Calculated properties

1. monoclinic PtPdNi<sub>2</sub>SiGe<sub>3</sub> in Pm: SCAN (remark: doubtful: it includes the strain energy of another functional's geometry) E<sub>f</sub> -0.50 eV atom⁻¹
2. cubic Pb-Bi compound PbBi in Fm-3m: PET-OMAD-S (machine-learned potential) E<sub>f</sub> 0.08 eV atom⁻¹
3. tetragonal AgFeAs (silver iron arsenide) in P4/nmm: SevenNet-l3i5 (machine-learned potential) (remark: doubtful: it relaxed to a cell whose proportions differ from the given one's by over 8%) E<sub>f</sub> -0.01 eV atom⁻¹
4. rhombohedral Sc<sub>2</sub>ZnGeO<sub>6</sub> in R3: PBE E<sub>f</sub> -2.50 eV atom⁻¹
5. trigonal ordered SnSTe<sub>0.75</sub>Se<sub>0.25</sub> in P3m1: PBEsol+D3 E<sub>f</sub> -0.33 eV atom⁻¹
6. rhombohedral Zn-Sn-Bi compound ZnSnBi<sub>2</sub> in R3m: SevenNet-0 (machine-learned potential) E<sub>f</sub> 0.07 eV atom⁻¹
7. rhombohedral ordered Na<sub>0.5</sub>Li<sub>0.5</sub>Ta<sub>0.5</sub>Nb<sub>0.5</sub>O<sub>3</sub> in R3: revPBE (remark: doubtful: it includes the strain energy of another functional's geometry) E<sub>f</sub> -2.63 eV atom⁻¹
8. monoclinic Sc<sub>4</sub>PdPtCd<sub>2</sub>Zn<sub>4</sub> in Cm: PBE (remark: doubtful: it includes the strain energy of another functional's geometry) E<sub>f</sub> -0.46 eV atom⁻¹
9. monoclinic GeC<sub>3</sub>Si<sub>4</sub>O<sub>16</sub> in C2: r2SCAN E<sub>f</sub> -2.04 eV atom⁻¹
10. monoclinic Ta<sub>2</sub>S<sub>5</sub> (tantalum sulfide) in C2/m, two-dimensional crystal, 1 layer: PBE+D3(BJ) E<sub>f</sub> -0.81 eV atom⁻¹
11. rhombohedral GeSb<sub>2</sub>Se<sub>4</sub> in R3m, two-dimensional crystal, 1 layer: PET-MAD-S 1.6 (machine-learned potential) (remark: doubtful: it includes the strain energy of another functional's geometry) E<sub>f</sub> -0.20 eV atom⁻¹
12. monoclinic ordered ZnS<sub>0.75</sub>Se<sub>0.125</sub>Te<sub>0.125</sub> in Cm: SevenNet-l3i5+D3(BJ) (machine-learned potential) E<sub>f</sub> -0.75 eV atom⁻¹
13. orthorhombic ordered Zr<sub>0.5</sub>Ti<sub>0.5</sub>Si in Pmc2<sub>1</sub>: PET-MAD-S 1.6 (machine-learned potential) E<sub>f</sub> -0.86 eV atom⁻¹
14. monoclinic barium diselenide (BaSe<sub>2</sub>) in C2/c: PBE+D3 E<sub>f</sub> -1.40 eV atom⁻¹
15. orthorhombic Pt<sub>3</sub>ZnS<sub>4</sub>O<sub>2</sub> in Amm2: PBE E<sub>f</sub> -0.39 eV atom⁻¹
16. trigonal BaCd<sub>2</sub>Sb<sub>2</sub> (barium cadmium antimonide) in P-3m1: MACE-MPA-0 (machine-learned potential) E<sub>f</sub> -0.55 eV atom⁻¹
17. W2MoSi3Ge3 in C2: PET-MAD-S 1.6+D3(BJ) (machine-learned potential) E<sub>f</sub> -0.14 eV atom⁻¹
18. CdI2-type platinum diselenide: MS2 (remark: doubtful: it includes the strain energy of another functional's geometry) E<sub>f</sub> -0.35 eV atom⁻¹
19. NiIr3Ge2Si2 in Fmm2: SevenNet-0 (machine-learned potential) E<sub>f</sub> -0.44 eV atom⁻¹
20. trigonal In<sub>2</sub>GaAs<sub>3</sub> (indium gallium arsenide) in P3m1: PBEsol E<sub>f</sub> -0.22 eV atom⁻¹
21. orthorhombic Ta<sub>2</sub>NbSi<sub>6</sub> (tantalum niobium silicide) in C222: rev-vdW-DF2 (remark: doubtful: it includes the strain energy of another functional's geometry) E<sub>f</sub> -0.46 eV atom⁻¹
22. Ag3Sb in Pmmn: PET-OMat-S (machine-learned potential) E<sub>f</sub> 0.02 eV atom⁻¹ [lab value: formation enthalpy -0.5199 kJ/mol (powder)]
23. rhombohedral In-Al compound In<sub>2</sub>Al<sub>5</sub> in R-3m: PBE E<sub>f</sub> 0.14 eV atom⁻¹
24. hexagonal LaRu<sub>3</sub>SiGe in P6<sub>3</sub>/mmc: LDA E<sub>f</sub> -0.51 eV atom⁻¹